MACE-MPA-0 (machine-learned potential) run on AlSc2Ga3N6 [P3m1], -1% uniaxial strain along [0001] finished: elastic strain energy = 1.270 meV per atom, axial stress under uniaxial loading (tensile positive) = -3.997 GPa
DFT-LDA run on Y4InN5 [No. 71] finished: hole effective mass (harmonic mean over directions) = 0.487 m₀
r2SCAN meta-GGA run on Ti3ZrSi8 [No. 8] finished: volume = 15 Å³/atom
DFT (PBEsol) run on Sn3Ge5 [No. 8], +6.75% shear, axes [010] and [100] finished: density of states N(E) averaged over approximately EF ± 0.2 eV = 0.165 states/eV per atom
PET-MAD-S 1.6 (machine-learned potential) run on In2Al2As3Bi [No. 6] finished: heat of formation = -0.3 eV atom⁻¹
DFT (PBE) run on 2H delafossite CuInO2, +1.2% shear, axes [11-20] and [0001] finished: calculated band gap = 0.2 eV
PET-MAD-S 1.6 (machine-learned potential) run on Ta3AlC2 [P63/mmc], -1% uniaxial strain along [0001] finished: volume = 13 Å³/atom [observed: unstrained Ta3AlC2 (P63/mmc): volume 13.32 Å³/atom (293 K, diffraction)]
SevenNet-l3i5 (machine-learned potential) run on VCo2NiSi2 [No. 11] finished: heat of formation = -0.6 eV atom⁻¹
r2SCAN meta-GGA run on VSnS4 [No. 65] (remark: doubtful: it includes the strain energy of another functional's geometry) finished: heat of formation = -0.6 eV atom⁻¹
DFT (PBEsol) run on fluorite-type RuO2, external pressure of 6 GPa finished: volume = 9 Å³/atom [observed: RuO2 (P42/mnm) at ambient pressure: volume 10.45 Å³/atom (diffraction)]
HSE06@PBE run on BiSb5Se9, two-dimensional crystal, in-plane uniaxial ε = +2.4%, ⊥ shortest lattice translation finished: calculated band gap = 0.9 eV
optB88-vdW run on IrCuAl2 [No. 186], ε_[1-100] = +2.4%, uniaxial finished: density of states N(E) averaged over approximately EF ± 0.2 eV = 0.436 states/eV per atom, elastic strain energy = 4.525 meV per atom, axial stress under uniaxial loading (tensile positive) = 3.844 GPa